Compound, Symmetry, System, Method, Remark, Result, experimental value
lithium bromide, I4/mmm, "Se substitutional on Br, 1-in-16 doping, with +2% equibiaxial strain parallel to (001)", DFT-PBE, -, theoretical largest Eg near the Fermi energy 3.764 eV; theoretical E_LUMO − E_HOMO 0.269 eV, undoped LiBr (Fm-3m): band gap = 7.6 eV
Zn4Te2SeS, P-42m, -, DFT-PBE, -, longitudinal sound velocity vl (polycrystalline) 4.141 km/s; aggregate shear-wave velocity VS 2.266 km/s; ΘD (elastic) 254.6 K, -
beta-GaS, P63/mmc, "sheet, 1 layer", PBE+D3, -, electron effective mass m* 0.22 mₑ, -
(11-20)-oriented ordered In0.5Al0.5N surface, R3m, 9.9 Å thin film, DFT-PBE, doubtful: it includes the strain energy of another functional's geometry, surface energy γ 1.3 J m⁻², -
NiCu2Al, P3m1, -, EAM (force field), -, second-order elastic constant C44 24.99 GPa; isotropic Poisson ratio (VRH) 0.331; longitudinal sound velocity vl (polycrystalline) 3.959 km/s; aggregate shear-wave velocity VS 1.990 km/s; ΘD (elastic) 285.5 K, -
GaAlN2, P-4m2, "(100) surface, 7.9 Å film", DFT-PBEsol, -, mean nearest-neighbour distance 1.872 Å; slab thickness between the outermost nuclei 6.352 Å; shortest interatomic distance d_min 1.793 Å, -
(001)-oriented PdCo2 surface, Immm, 15.8 Å thin film, DFT-PBEsol, -, density of states N(E) averaged over approximately EF ± 0.2 eV 1.130 states/eV per atom; degree of spin polarisation around EF -76.16 %; largest on-site spin moment 1.980 Bohr magnetons, -
(110)-oriented NiPtCoFe surface, Pmm2, 8.4 Å thin film, DFT-PBEsol, -, density of states N(E) averaged over approximately EF ± 0.2 eV 1.040 states/eV per atom; degree of spin polarisation around EF -63.75 %; largest on-site spin moment 2.897 Bohr magnetons, -
Sn2Tl3CsCl12, P-4m2, -, HSEsol, doubtful: it includes the strain energy of another functional's geometry, mixing enthalpy with respect to Fm-3m Tl2SnCl6 and Fm-3m Cs2SnCl6 2.669 meV per atom, -
Sb2STe2, -, sheet, revPBE, doubtful, EA 4.7 eV, -
(110)-oriented PtMnSb surface, F-43m, 8.8 Å thin film, DFT-PBE, -, mean nearest-neighbour distance 2.625 Å; slab thickness between the outermost nuclei 6.997 Å; shortest interatomic distance d_min 2.529 Å, -
BeMg2S2Se, P3m1, "neutral Be vacancy, 24-atom cell", DFT-r2SCAN, -, mean outward NN displacement Δr around the defect 0.261 Å; largest atomic shift in the host crystal 0.399 Å, -
(001)-oriented HfY2O5 surface, Cmcm, 5.4 Å thin film, DFT-PBEsol, -, ionisation energy 4.1 eV, -
ZrSnS2Se2, P2/m, -, DFT (LDA), -, min. optical phonon freq. at Γ (imag. as negative) 32.10 cm⁻¹, -
h-zirconium ruthenium phosphide, P-62m, -, DFT-r2SCAN, -, density of states N(E) averaged over approximately EF ± 0.4 eV 0.482 states/eV per atom, -
(10-10)-oriented lithium hexafluorohafnate surface, P-31m, 8.6 Å thin film, DFT-r2SCAN, doubtful: it includes the strain energy of another functional's geometry, surface energy γ 0.4 J m⁻², -
(110)-oriented MoSi2-type Ni2Ta surface, -, 11.2 Å thin film, DFT-PBEsol, doubtful: it includes the strain energy of another functional's geometry, surface energy γ 2.4 J m⁻², -
Sn2SSe2Te, Pm, "sheet, 2-layer", r2SCAN+D3(BJ), doubtful, EA 5.6 eV, -
calcite-type scandium borate, -, "Be substitutional on B, on 1 of 6 sublattice sites", DFT-PBE, -, largest on-site spin moment 0.130 Bohr magnetons, -
Ge2CO2, I-4m2, -, PBE+D3, -, Voigt–Reuss–Hill shear modulus 49.17 GPa; Young's modulus (Voigt–Reuss–Hill average) 115.8 GPa; second-order elastic constant C11 312.1 GPa; second-order elastic constant C12 -2.74 GPa; second-order elastic constant C13 25.69 GPa, -
AlTaO4, C2/m, -, r2SCAN+D3(BJ)-ATM, -, theoretical energy band gap 4.7 eV, -
(11-20)-oriented Hg2Cd3S3Se2 surface, R3m, 6.4 Å thin film, DFT-PBE, -, surface energy γ 0.3 J m⁻², -
NaNO2, Imm2, "neutral Na vacancy, 32-atom cell", DFT-r2SCAN, -, total spin moment ms of the cell 0.999 Bohr magnetons; largest on-site spin moment 0.237 Bohr magnetons, -
TiSiCO6, P2, -, DFT-PBEsol, doubtful, hole effective mass (harmonic mean over directions) 1.958 mₑ, -
ordered AlP0.4As0.6, Cm, -, PET-OMAD-S (machine-learned potential), -, Voigt–Reuss–Hill shear modulus 37.92 GPa; Young's modulus (Voigt–Reuss–Hill average) 97.12 GPa; isotropic Poisson ratio (VRH) 0.280; empirically predicted hardness HV 5.726 GPa; longitudinal sound velocity vl (polycrystalline) 6.230 km/s; aggregate shear-wave velocity VS 3.441 km/s, -
PbBaSO5, Cm, -, PW91, doubtful, hole effective mass (harmonic mean over directions) 2.198 mₑ, -
GaAl4PSb4, R3m, "(11-20) surface, 4.3 Å film", DFT-PBE, doubtful: it includes the strain energy of another functional's geometry, surface energy γ 0.4 J m⁻², -
InAlP2, P3m1, -, RPBE, -, theoretical energy band gap 1.7 eV, "In0.5Al0.5P (zincblende random alloy, F-43m): smallest direct gap = 2.6 eV (film, low-temperature optical absorption)"
(10-10)-oriented tantalum nitride surface, P63/mmc, 10.0 Å thin film, DFT-PBEsol, -, mean nearest-neighbour distance 2.172 Å; slab thickness between the outermost nuclei 8.744 Å; shortest interatomic distance d_min 2.104 Å, -
trigonal selenium, -, "neutral H at an interstitial site, 27-atom simulation cell", DFT-PBEsol, -, largest atomic shift in the host crystal 0.320 Å, -
Ru2PSb, Pmn21, "neutral P vacancy, 32-atom cell, from the pure elements", DFT-PBE, -, energy of formation 3.2 eV, -
NbAu3Se3S, R3m, -, HSE06@PBE, -, theoretical largest Eg near the Fermi energy 1.149 eV; theoretical E_LUMO − E_HOMO 1.149 eV, -